Simulation summary

HSE gives Rb2ScInIBr5 (space group No. 1) (remark: doubtful: it includes the strain energy of another functional's geometry) a formation energy referenced to the R-3 phases of Rb2ScInI6 and Rb2ScInBr6 of -2.927 meV/atom.
MACE-MPA-0 (machine-learned potential) gives Cu3YAl2O6 (space group C2/m) a bulk modulus K of 140 GPa.
PET-OMat-S (machine-learned potential) gives ordered Hg0.4Cd0.6S0.8Se0.2 (space group No. 160) (+2% biaxial strain in the (0001) plane) an E(ε) − E(0) of 5.868 meV/atom and a mean in-plane normal stress in the tension-positive convention of 1.694 GPa.
r²SCAN predicts that ZrRuN (space group No. 129) has a ΔE_f of -1.13 eV/atom.
r²SCAN gives VHfTaO6 (space group No. 102) a ΔE_f of -3.20 eV/atom.
GGA-PBEsol predicts that ordered In0.5Ga0.25Al0.25As (space group No. 115) (remark: without LO-TO splitting) has a highest-frequency Γ mode without LO–TO splitting of 352 cm^-1.
GGA-PBEsol gives MgPd5Se (space group P4/mmm) a volume per atom of 15.6 Å^3/atom.
LDA predicts that ZnMoO4 (space group No. 88) (remark: doubtful: it includes the strain energy of another functional's geometry) has a ΔE_f of -2.05 eV/atom. Experimentally, ZnMoO4 (P-1) has a formation enthalpy of -1139.7 kJ/mol, or -1.9687 eV/atom.
r²SCAN gives CeCoGe3 (space group No. 107) (+0.5% uniaxial strain along [100]) a volume per atom of 17.9 Å^3/atom. Experiment gives unstrained CeCoGe3 (I4mm) a volume of 18.34 Å³/atom (diffraction).
r²SCAN gives PtCuAl2 (space group Cmme) a N(E) within ~0.2 eV of E_F of 0.201 states/eV per atom.
r2SCAN+D3(BJ) gives CaAu2Al (space group No. 166) a N(E) within ~0.2 eV of E_F of 0.421 states/eV per atom and a mean carrier speed at the Fermi energy of 8.416 10⁵ m/s.
r²SCAN predicts that TaSn3S5Te2Se (space group Pm) has a N(E) within ~0.4 eV of E_F of 0.197 states/eV per atom.